Task: estimate the rMS-RPBEl result for tetragonal CuSO4 (I-4, No. 82) (remark: doubtful: it relaxed to a cell whose proportions differ from the given one's by over 8%).
Answer: volume 14 Å³/atom
In the lab, CuSO4 (Pnma) shows a volume of 11.27 Å³/atom (100 K, diffraction).